Simulation summary

Zr₆FeBi₂ (P6̄2m)
functional: GGA-PBEsol
mean atomic volume: 21.4 Å^3/atom

ZnSc₃N₂ (P6₃/mmc)
functional: r²SCAN
shear modulus G: 63 GPa
tensile modulus: 162 GPa

NaTi8O13 (R-3)
functional: r²SCAN+DMFT at 600 K with no U on the anions, paramagnetic, from the conductivity under 0.5 eV
plasma energy from the DMFT conductivity integrated up to 0.5 eV: 2.01 eV

scheelite-type BiAsO₄
functional: r²SCAN+rVV10
mean atomic volume: 12.5 Å^3/atom
measured: volume = 12.58 Å³/atom (diffraction)

Mg₄CdSe₅ (Cmc2₁)
functional: r²SCAN+rVV10
magnetic moment per atom: 0.00 μB/atom

PbSc₂S₄ (Pnma)
functional: r²SCAN
highest principal lattice thermal conductivity (LTC) at 300 K from an r2SCAN phonon BTE calculation: 1.58 W/mK
κL(isotopically pure)/κL(natural) − 1 (r2SCAN, 300 K): 0.67 %

TiCrC₂ (P6₃/mmc)
functional: r²SCAN
maximum local magnetic moment: 0.62 Bohr magnetons
magnetisation μ0M: 0.00 T
absolute spin polarisation at the Fermi level: 0.00 %
energetic preference for ferromagnetism over the lowest-lying alternative ordering: -5 meV per magnetic atom

Hf(CN₂)₂ (Pbcn)
functional: HSE06
calculated minimum direct band gap: 3.85 eV

Sn₂Te₃ (R3̄m)
functional: r²SCAN+rVV10
B0: 34 GPa

Sc₂SbTe (R3̄m), (101̄7) surface plane
functional: r²SCAN
E_vac − EF: 3.79 eV

Ti₃GeC₂ MAX phase, (101̄1) surface plane
functional: r²SCAN
surface energy per unit area: 2.23 J m-2

NaP₅ (Pnma)
functional: r²SCAN
mean atomic volume: 21.1 Å^3/atom

ZnGaAlO4 (Imma)
functional: phonons at Γ and the response to a field (r²SCAN)
static dielectric constant used in AMSET: 9.6
effective PO phonon energy ħω_PO: 83 meV

Zn4Se3S (R3m)
functional: HSE06
calculated minimum direct band gap: 2.53 eV

orthorhombic Ca2Si (Pnma)
functional: HSE06
calculated bandgap: 0.55 eV
measured: band gap = 0.9 eV (298 K)

Ba₂InGaO₅ (Imma)
functional: r²SCAN
mean atomic volume: 15.7 Å^3/atom

Mn2In2O7 (Fd-3m)
functional: HSE06
ω_max(Γ) in HSE06 without LO-TO splitting: 779 cm^-1
Raman scattering efficiency of the strongest peak above 50 cm⁻¹ (HSE06): 376.9 10⁻⁹ per cm and steradian
HSE06 Raman efficiency summed over all non-longitudinal modes above 50 cm⁻¹: 935.0 10⁻⁹ per cm and steradian
area of the dominant Raman line normalised to that of the whole spectrum, from the HSE06 hybrid functional: 40 %

Mg₃Au₂In (Pmc2₁)
functional: r²SCAN
mean atomic volume: 19.6 Å^3/atom

NbCuSi (Pnma)
functional: r²SCAN
D_calc: 7.33 g cm⁻³
E_compound − E_competing phases: 23 meV per atom
cohesion energy: 5.50 eV atom⁻¹
DOS(EF): 0.11 per eV per atom

Hf₄InC₃ (P6₃/mmc)
functional: r²SCAN
r.m.s. velocity on the Fermi surface: 5.92 10⁵ m/s
plasma frequency along the a axis: 3.85 eV
plasma frequency along the b axis: 3.85 eV
ħω_p,c: 1.70 eV

HfTiW4 (F-43m)
functional: r²SCAN
formation enthalpy: -0.06 eV atom⁻¹

TmPt7Sb2 (I4/mmm)
functional: r²SCAN
shear modulus G: 63 GPa
tensile modulus: 170 GPa

CdSbSe₂Cl (Pnma)
functional: r²SCAN+rVV10, without spin-orbit coupling, at 300 K
electron density-of-states effective mass: 0.66 mₑ
hole DOS mass: 4.78 mₑ

D022-TiGa₃ (I4/mmm)
functional: r²SCAN, from the Fermi surface
average unscreened plasma frequency: 4.83 eV